DFT results

CrNiCo4Al2 (#166) was studied in HSE06, where its calculated VBM–CBM gap equals 0.0 eV.
Within vdW-DF2, rock-salt ScBi (Fm-3m) is found to have a density of states within about 0.4 eV of the Fermi energy of 0.250 states/eV per atom.
Experimentally, Sr3Sc2Cu2O5Se2 (I4/mmm) has a band gap of 2.9 eV. Sr3Sc2Cu2O5Se2 (I4/mmm) was studied in PBEsol, where its calculated VBM–CBM gap equals 1.6 eV.
Nb2WMoO8 (Cmmm) was studied in PBEsol (remark: doubtful), where its Voigt–Reuss–Hill shear modulus equals 118.1 GPa, its Young's modulus (Voigt–Reuss–Hill average) equals 308.6 GPa, its Hill-averaged Poisson ratio equals 0.306, its polycrystalline longitudinal elastic wave velocity v_l equals 7.626 km/s, its transverse wave speed c_T in a polycrystalline solid equals 4.029 km/s and its Debye temperature from elastic wave velocities equals 597.7 K.
Within MACE-MPA-0 (machine-learned potential), simple hexagonal Si (unrelaxed symmetry: Cmcm) is found to have an E − E(P6/mmm) of 0.00 meV atom⁻¹.
Within r2SCAN, Ta2TiSiC4 (#156) ((10-10) biaxial strain, ε = +1%) is found to have a volume of 13 Å³/atom.
FePt4PdSb (#123) was studied in optPBE-vdW (remark: doubtful: it includes the strain energy of another functional's geometry), where its E_f equals -0.2 eV per atom.
Within PET-OMat-S (machine-learned potential), Hf2GaC (#160) (at a pressure of 4 GPa) is found to have a volume of 16 Å³/atom.
Within HSE06, wurtzite MgS (P63mc) (started as wurtzite) is found to have a calculated VBM–CBM gap of 4.5 eV.
Experiment gives As2Se3 (phase not stated) a smallest direct gap of 2.2 eV (single crystal, optical absorption and photoconduction). As2Se3 (Pnma) was studied in HSE06+D3(BJ), where its calculated direct band gap equals 1.364 eV.
GaBN2 (#115) (uniaxial strain ∥ [110]: +2%) was studied in HSE06, where its volume equals 8 Å³/atom.
Within HSE06+D3(BJ), N (#71) is found to have an electron effective mass of 1.82 m_0.
Within WC, HfCo4Ga3 (#139) (remark: doubtful: it includes the strain energy of another functional's geometry) is found to have an E_f of -0.4 eV per atom.
Pt3Ir2PdNi6 (#25) was studied in PET-OMat-S (machine-learned potential) (remark: without LO-TO splitting), where its maximum zone-center phonon frequency (no LO-TO splitting) equals 242 1/cm.
As measured, unstrained MgGeP2 (sphalerite, F-43m) has a band gap of 2.0 eV. MgGeP2 (I-42d) (+3% biaxial strain in the (001) plane, other dimensions held) was studied in HSE12, where its calculated direct band gap equals 2.322 eV and its median optical transition energy E_med equals 5.130 eV.
Mg3La3Pt2Pd (#189) ((0001) biaxial strain, ε = -0.5%) was studied in PET-OMat-S (machine-learned potential), where its volume equals 24 Å³/atom.
Mg2Ta2O7 (#12) was studied in PBEsol, where its electron effective mass equals 1.71 m_0.
Within PBEsol, Sr2W3O8 (#12) ((010) biaxial strain, ε = -1.2%) is found to have a density of states within about 0.4 eV of the Fermi energy of 0.130 states/eV per atom, a strain energy of 3.764 meV atom⁻¹ and a mean in-plane stress (negative in compression) of -3.641 GPa.
Within HSE06+D3, As4SO7 (#2) (at the lattice parameters of P4SO7) is found to have a calculated VBM–CBM gap of 4.1 eV.
Within LDA, CaMnAl6 (#123) is found to have an elastic stiffness coefficient c33 of 111.1 GPa, an elastic stiffness coefficient c44 of 50.60 GPa, a highest spin moment of any atom of 1.978 μB, a magnetocrystalline anisotropy energy (positive for an easy axis) of -0.012 meV atom⁻¹, a MAE per unit volume (positive for easy-axis anisotropy) of -0.109 MJ/m³ and an orbital contribution to the magnetic moment of the most magnetic element of 0.037 μB.
Within LDA, Cu7Au2 (#162) is found to have a density of states within about 0.2 eV of the Fermi energy of 0.274 states/eV per atom.
LiH2I (P21/m) (+1.5% biaxial strain in the (001) plane, other dimensions held) was studied in r2SCAN+D3(BJ), where its strain energy equals 0.161 meV atom⁻¹ and its mean in-plane stress (negative in compression) equals 0.586 GPa.
Pd5Co2SiGe3 (#156) was studied in MACE-MPA-0 (machine-learned potential) (remark: without LO-TO splitting), where its maximum zone-center phonon frequency (no LO-TO splitting) equals 244 1/cm.
Within r2SCAN+D4, C8H6N2O2Te4 (#2) is found to have a volume of 15 Å³/atom.